Computed values

compound & space group & case & lab value & functional & remark & result \\
\hline
BaCu$_{4}$P$_{2}$ & Cmmm, #65 & - & - & DFT (r2SCAN) & - & length of lattice vector a 3.963 Å; b-axis length 15.24 Å; c-axis lattice parameter 4.009 Å; density ρ 6.221 g/cm3; average distance from each atom to its closest neighbor 2.436 Å \\
NaLi$_{2}$LaSb$_{2}$ & P$\bar{3}$m1, #164 & - & - & DFT (r2SCAN) & - & length of lattice vector a 4.726 Å; c-axis lattice parameter 7.637 Å; density ρ 4.713 g/cm3; average distance from each atom to its closest neighbor 2.934 Å \\
Sr$_{3}$SSe$_{2}$ & P$\bar{3}$m1, #164 & at 0.5 GPa & - & DFT (r2SCAN) & - & length of lattice vector a 4.365 Å; c-axis lattice parameter 10.70 Å; density ρ 4.258 g/cm3; average distance from each atom to its closest neighbor 3.077 Å; shortest S nearest-neighbour distance 3.043 Å; longest S bond length in the first coordination shell 3.043 Å \\
PtTe & R$\bar{3}$m, #166 & - & a = 3.961, c = 19.815 Å (ZrCl-type rhombohedral, 200 K, hexagonal setting, single crystal x-ray diffraction) & r2SCAN+rVV10 & - & length of lattice vector a 3.961 Å; c-axis lattice parameter 20.27 Å; density ρ 11.68 g/cm3; average distance from each atom to its closest neighbor 2.600 Å \\
YHf$_{2}$N$_{3}$ & P$\bar{3}$m1, #164 & - & - & DFT (r2SCAN) & - & length of lattice vector a 3.263 Å; c-axis lattice parameter 8.086 Å; density ρ 10.87 g/cm3; average distance from each atom to its closest neighbor 2.280 Å; shortest Hf nearest-neighbour distance 2.241 Å; longest Hf bond length in the first coordination shell 2.294 Å \\
Sr$_{2}$FeAgO$_{6}$ & R$\bar{3}$, #148 & - & - & DFT (PBEsol) & - & length of lattice vector a 5.597 Å; c-axis lattice parameter 13.24 Å; density ρ 6.034 g/cm3; average distance from each atom to its closest neighbor 2.009 Å \\
Ba$_{2}$CuS$_{3}$ & Immm, #71 & - & - & DFT (r2SCAN) & - & length of lattice vector a 4.361 Å; b-axis length 4.823 Å; c-axis lattice parameter 15.37 Å; density ρ 4.461 g/cm3; average distance from each atom to its closest neighbor 2.588 Å \\
N & P-1 & at 2 GPa & N2 (solid, Pa-3) at ambient pressure: density = 1.026 g/cm³ (solid, low temperature) & r2SCAN+D3(BJ) & doubtful & length of lattice vector a 3.552 Å; b-axis length 3.647 Å; c-axis lattice parameter 4.958 Å; density ρ 1.461 g/cm3; average distance from each atom to its closest neighbor 1.092 Å; shortest N nearest-neighbour distance 1.092 Å \\
ordered Sc$_{0.5}$Al$_{0.5}$N & C2/m, #12 & -1% uniaxial strain along [100] & - & DFT (r2SCAN) & - & length of lattice vector a 9.964 Å; b-axis length 3.034 Å; c-axis lattice parameter 5.304 Å; density ρ 4.196 g/cm3; average distance from each atom to its closest neighbor 2.092 Å; shortest Sc nearest-neighbour distance 2.136 Å \\
ordered InP$_{0.4}$As$_{0.6}$ & C2, #5 & - & - & DFT (r2SCAN) & - & length of lattice vector a 13.47 Å; b-axis length 6.027 Å; c-axis lattice parameter 9.526 Å; density ρ 5.226 g/cm3; average distance from each atom to its closest neighbor 2.586 Å; lattice angle β of the conventional cell 135.0 deg \\
HgMg$_{3}$S$_{2}$Se$_{2}$ & Pmm2, #25 & - & - & hybrid DFT (HSE06) & - & length of lattice vector a 4.162 Å; b-axis length 4.168 Å; c-axis lattice parameter 11.63 Å; density ρ 4.077 g/cm3; average distance from each atom to its closest neighbor 2.507 Å \\
Ga$_{2}$SSe$_{2}$ & Imm2, #44 & - & - & DFT (r2SCAN) & - & length of lattice vector a 3.834 Å; b-axis length 11.39 Å; c-axis lattice parameter 5.553 Å; density ρ 4.511 g/cm3; average distance from each atom to its closest neighbor 2.304 Å \\